First-principles data

Calculations on InGaAs2 (P3m1) (+0.75% biaxial strain in the (11-20) plane) with DFT (PBEsol) yield a mean atomic volume of 26 A^3/atom.
With DFT (PBE), we obtain for chromium molybdenum nitride (CrMoN₂) (P3̄m1) (ordered P3̄m1 structure with 25% unlike-atom pairs) (remark: doubtful: the cells may differ in a second way, such as a distortion that only some of them made, so their differences needn't come from the stated change) a mass density of 7.986 g/cm3 and a mean nearest-neighbour (NN) spacing of 2.075 Å.
Calculations on Li2SbNbO6 (P4/m) with DFT (PBEsol) yield a G_VRH of 98.76 GPa, a polycrystalline Young's modulus (Hill) of 244.2 GPa, a single-crystal elastic constant C11 of 247.1 GPa, a single-crystal elastic constant C12 of 122.2 GPa and a single-crystal elastic constant C13 of 54.69 GPa.
With DFT (PBE), we obtain for LiSbZr₂O₆ (P4/mmm) (remark: doubtful) a direction-averaged hole mass mh (harmonic mean) of 1.675 m_e.
Experiment gives ZrO2 (baddeleyite, P21/c) a formation enthalpy of -1097.5 kJ/mol, or -3.7916 eV/atom (298 K). Calculations on anatase-type ZrO₂ (I4₁/amd) with DFT (PBE) yield a heat of formation of -3.4 eV/atom.
Experiment gives Si3N4 (c (cubic), Fd-3m) a band gap of 4.8 eV. With DFT (PBEsol), we obtain for willemite-II Si₃N₄ (I4̄3d) a calculated minimum vertical band gap of 4.098 eV.
Calculations on ordered Ge₀.₅Si₂.₅N₄ (Pm) (-3% (001) biaxial strain) with DFT (PBE) yield an average in-plane stress (σxx + σyy)/2 (tensile > 0) of -13.98 GPa.
Calculations on Pb₂GeS₃ (P3̄m1) (-2.4% (0001) biaxial strain) with DFT (PBEsol) yield a strain energy of 7.793 meV/atom and an average in-plane stress (σxx + σyy)/2 (tensile > 0) of -2.245 GPa.
Calculations on NaSr3BiO6 (R-3c) (+2.4% uniaxial strain along [1-100]) with WC yield an electron band mass of 0.43 m_e.
Calculations on WAsF (P6̄m2) with LAK yield a DOS within ~0.2 eV of EF of 0.706 states/eV per atom.
Calculations on ordered PbHf₀.₅Zr₀.₅O₃ (P4/mmm) with r2SCAN meta-GGA (remark: doubtful) yield an electron band mass of 0.29 m_e.
Calculations on vanadium zirconium ruthenium nitride (VZrRuN₃) (P6̄) with PET-OMat-S (machine-learned potential) yield a heat of formation of -0.4 eV/atom.
With DFT (PBE), we obtain for barium zirconium niobium oxide (Ba₂ZrNbO₆) (P4/mmm) a DOS within ~0.2 eV of EF of 0.236 states/eV per atom.
With DFT (PBE), we obtain for indium gallium aluminum nitride (InGaAlN₃) (Imm2) a longitudinal sound velocity vl (polycrystalline) of 7.001 km s⁻¹, a polycrystalline shear wave velocity of 3.910 km s⁻¹ and a θD from the mean sound velocity of 554.3 K.
With PET-MAD-S 1.6 (machine-learned potential), we obtain for ordered YIn₁.₅Al₀.₅N₃ (Amm2) a softest optical mode frequency at q = 0 (negative if unstable) of -294.0 cm-1.
Calculations on a 2D form of CrPS₄ with DFT-LDA yield a largest single-site spin moment (m_max) of 3.076 Bohr magnetons.
With r2SCAN meta-GGA, we obtain for aluminum tantalum oxide (AlTaO₄) (P4̄m2) (remark: doubtful: it includes the strain energy of another functional's geometry) a heat of formation of -3.0 eV/atom.
Calculations on intermetallic Ti₃FeCo₈ (P6₃mc) with DFT (PBE) yield a mean atomic volume of 12 A^3/atom.
With optB88-vdW, we obtain for PbHgTe2 (R-3m) a mean atomic volume of 33 A^3/atom.
With r2SCAN meta-GGA, we obtain for lithium cobalt vanadium fluoride (LiCoVF₆) (P321) a net magnetic moment μ of 0.1 μB per atom.
With DFT-LDA, we obtain for SnSi3 (P-4m2) (+3% biaxial strain in the (001) plane) a strain energy of 15.89 meV/atom and an average in-plane stress (σxx + σyy)/2 (tensile > 0) of 3.642 GPa.
With r2SCAN meta-GGA, we obtain for VNbAs2Cl2 (P2/m) (+1% biaxial strain in the (010) plane) a largest single-site spin moment (m_max) of 1.903 Bohr magnetons.
Measurements on unstrained FePd3 (Pm-3m) find an ordered moment of 3 μB (for Fe, neutron diffraction). With DFT (PBEsol), we obtain for L12 FePd₃ (Pm3̄m) (+0.8% (110) biaxial strain) a DOS within ~0.2 eV of EF of 0.944 states/eV per atom, an average Fermi velocity of 2.916 10⁵ m/s, a spin polarisation near the Fermi level of -47.71 %, a largest single-site spin moment (m_max) of 3.257 Bohr magnetons, a strain energy of 1.865 meV/atom and an average in-plane stress (σxx + σyy)/2 (tensile > 0) of 2.739 GPa.
Experiment gives Co (Fm-3m) a C12 of 160 GPa (298 K), a C44 of 92 GPa (298 K) and a Poisson's ratio of 0.337 (β (fcc), 298 K). Experiment gives Co (P63/mmc) a longitudinal speed of sound of 5.827 km/s (298 K) and a transverse speed of sound of 3.1 km/s (293 K). Experiment gives Co (cubic close-packed (fcc), nanocrystalline, Fm-3m) an ordered moment of 1.8 μB (film, 21.6 nm, for Co, 300 K, SQUID magnetometry). Calculations on β-Co with DFT (PBE) yield a single-crystal elastic constant C12 of 174.0 GPa, a single-crystal elastic constant C44 of 145.1 GPa, a largest single-site spin moment (m_max) of 1.686 Bohr magnetons, a Poisson's ratio νH in the Hill approximation of 0.294, a longitudinal sound velocity vl (polycrystalline) of 6.266 km s⁻¹ and a polycrystalline shear wave velocity of 3.386 km s⁻¹.